Crystal & Symmetry & System & Functional & Result & measured \\
\hline
monoclinic CoGe & C2/m & -0.8% biaxial strain in the (001) plane & PET-OMat-S (machine-learned potential) & volume 13.3 Å³ per atom & - \\
tetragonal CaWO$_4$ & - & (001)-plane biaxial strain: -1% & HSE06@PBE & computed smallest direct gap 5.835 eV & - \\
Ge1 Si13 & R3 & - & PET-OMAD-S (machine-learned potential) & elastic constant C44 44.76 GPa; Poisson's ratio (Hill average) 0.258; Vickers hardness (empirical estimate) 7.520 GPa; longitudinal speed of sound in a polycrystal 7.709 km/s; transverse speed of sound in a polycrystal 4.402 km/s; elastic Debye temperature 534.7 K & - \\
A15 Nb$_3$Ge & - & - & MACE-MPA-0 (machine-learned potential) & volume 17.1 Å³ per atom & volume = 17.25 Å³/atom (diffraction) \\
OsAl2 & Immm & - & DFT-LDA & net magnetic moment 0.00 μB per atom & - \\
Ca1 Hf2 O6 Pb1 & P4/mmm & - & WC & mean electron effective mass 0.63 electron masses & - \\
N3 Ti2 Zr1 & P$\bar{3}$m1 & uniaxially strained by +0.75% along [0001] & DFT (PBE) & density of states within about 0.2 eV of the Fermi level 0.378 states/eV per atom; energy relative to the unstrained cell 0.608 meV/atom; uniaxial stress, positive in tension 2.517 GPa & - \\
F1 Sb1 Sn1 & P$\bar{6}$m2 & at 2 GPa & r2SCAN+rVV10 & computed band gap 0.00 eV & - \\
HfTa2Si6 & C222 & - & DFT (PBE) & formation energy -0.49 eV per atom & - \\
CrCl3 & - & sheet & SevenNet-l3i5 (machine-learned potential) & lowest optical phonon at the zone centre (negative if imaginary) 109.8 cm⁻¹ & - \\
Pt3 S6 Se2 Ti1 & P3m1 & (0001)-plane biaxial strain: -1.2% & GFN1-xTB (tight binding) & volume 16.9 Å³ per atom & - \\
Lu1 O3 Y1 & P3m1 & - & revPBE & volume 13.7 Å³ per atom & - \\
Cl1 Li1 P1 Y1 & R3m & (0001)-plane biaxial strain: +1.5% & DFT-LDA & computed smallest direct gap 2.282 eV & - \\
B1 C1 Co1 & P$\bar{6}$m2 & - & DFT (PBEsol) & density of states within about 0.2 eV of the Fermi level 1.033 states/eV per atom; spin polarisation near the Fermi level -87.54 %; largest spin moment on one atom 1.593 μB & - \\
Co2 O3 Sr1 & Cmmm & AFM stacking of FM (001) layers & DFT (PBE) & volume 13.5 Å³ per atom & - \\
B2 CuPd & Pm$\bar{3}$m & (001)-plane biaxial strain: -1% & AM05 & lowest optical phonon at the zone centre (negative if imaginary) 230.1 cm⁻¹ & - \\